crystal	symmetry	case	functional	remark	result	lab value
tetragonal SrCaIrO4	I4mm	-	PBE	-	density 6.661 g/cm³; mean distance to the nearest neighbour 2.098 Å; lattice constant a 3.920 Å; lattice constant c 12.46 Å; mean distance from the Ir site to its 6 nearest neighbours 2.002 Å	-
NiCu	Cmmm	-	WC	doubtful	density of states within about 0.2 eV of the Fermi level 0.866 states/eV per atom	-
Sb	Im-3m	-	LDA	-	density of states within about 0.2 eV of the Fermi level 0.598 states/eV per atom; mean Fermi velocity 14.58 10⁵ m/s	-
trigonal CrRu4NbN6	P-3m1	-	PBEsol	-	density 9.242 g/cm³; mean distance to the nearest neighbour 2.081 Å; lattice constant a 3.165 Å; lattice constant c 13.11 Å; mean distance from the Ru site to its 6 nearest neighbours 2.128 Å	-
rhombohedral LaYScAlO6	R3	under biaxial strain of +0.8% in the (10-10) plane	PET-MAD-S 1.6 (machine-learned potential)	-	volume 11.9 Å³/atom	-
SnSiGeO6	P1	-4.5% biaxial strain in the (001) plane, other dimensions held	rigid-ion Morse (force field)	-	energy relative to the unstrained cell 10.90 meV/atom; mean in-plane stress, positive in tension -2.580 GPa	-
orthorhombic Au3Cu4	Imm2	under biaxial strain of +1% in the (001) plane	PBEsol	doubtful	strain normal to the (001) plane -1.348 %	-
rock-salt NaBr	Fm-3m	-	PBE	-	lattice constant a 6.042 Å; density 3.099 g/cm³; mean distance to the nearest neighbour 3.021 Å; shortest distance from Br to its first shell of neighbours 3.021 Å; longest distance from Br to its first shell of neighbours 3.021 Å	a = 5.97 Å, density = 3.2 g/cm³ (single crystal, 293 K)
rhombohedral NbSi7C8	R3m	-	GFN1-xTB (tight binding)	-	volume 11.6 Å³/atom	-
trigonal BNO4	P3121	-	r2SCAN	-	volume 7.6 Å³/atom	-
CdVO3	P4mm	on the lattice of PbVO3	HSE06	-	magnetic moment 0.20 μB/atom	CdVO3 (Pnma): net moment = 0.2 μB/atom (roughly, at 2 K, by SQUID magnetometry, on a polycrystal)
orthorhombic TiMnGa2	Cmmm	under biaxial strain of +2.25% in the (001) plane	LDA	-	theoretical band gap 0.00 eV	-
NiSi	Pmmn	-2.4% biaxial strain in the (100) plane	PBEsol	-	volume 11.3 Å³/atom	unstrained NiSi (Pnma): volume = 12.09 Å³/atom (diffraction)
monoclinic CuZr	Cm	under biaxial strain of +2.4% in the (100) plane	PBEsol	-	lattice constant a 6.302 Å; lattice constant b 8.360 Å; lattice constant c 5.485 Å; density 7.516 g/cm³; mean distance to the nearest neighbour 2.646 Å; shortest distance from Cu to its first shell of neighbours 2.568 Å	unstrained CuZr (amorphous, metallic glass): density = 7.33 g/cm³
monoclinic Co2Ni2PtSi3	Pm	with the lattice vectors of Co2Ni2GeSi3	RPBE	-	density of states within about 0.2 eV of the Fermi level 0.892 states/eV per atom; spin polarisation near the Fermi level -30.02 %; largest spin moment on one atom 0.806 μB	-
Zr2Se3S	Cm	+1% biaxial strain in the (100) plane, other dimensions held	PBE+D3(BJ)	-	energy relative to the unstrained cell 1.699 meV/atom; mean in-plane stress, positive in tension 1.373 GPa	-
3R-moly disulfide	-	uniaxial strain ∥ [11-20]: +2.4%	PBE+D3(BJ)	doubtful	electron effective mass 0.68 m_e	MoS2 (P63/mmc): electron mass = 0.85 m_e (approximate, electron-doped surface layer, density of order 1e13 cm-2, ARPES)
orthorhombic Y2Pt8GaAl	Cmmm	with the lattice vectors of Y2Ni8GaAl	r2SCAN	-	density of states within about 0.4 eV of the Fermi level 0.296 states/eV per atom	-
YNbN2Br2	-	sheet	PBE	-	theoretical band gap 0.95 eV	-
tetragonal SrBaZr2O6	P4/mmm	-	PBEsol	doubtful: it includes the strain energy of another functional's geometry	formation energy -3.35 eV/atom	-
Ge3SiO8	R-3	+2.4% biaxial strain in the (0001) plane, other dimensions held	PBEsol	-	mean distance to the nearest neighbour 1.891 Å; shortest distance from O to its first shell of neighbours 1.858 Å; longest distance from O to its first shell of neighbours 1.992 Å	-
orthorhombic VNbO4	Cmmm	-	PBEsol	-	lattice constant a 6.570 Å; lattice constant b 6.665 Å; lattice constant c 2.951 Å; density 5.341 g/cm³; mean distance to the nearest neighbour 1.970 Å; shortest distance from V to its first shell of neighbours 1.960 Å	-
trigonal AuInSSe	P3m1	-	PBE+D3	-	mean Fermi velocity 4.117 10⁵ m/s	-
monoclinic LaYCo4Au4As4	Pm	uniaxial strain ∥ [100]: +1%	PBEsol	-	longest distance from La to its first shell of neighbours 3.524 Å; mean transverse strain -0.334 %	-